Calculated properties

formula  space group  experimental value  method  volume per atom [Å³/atom]
Zn₂As₂O₇  C2/m  Zn2As2O7 (C2/c): volume = 12.13 Å³/atom (240 K, diffraction)  r2SCAN  11.9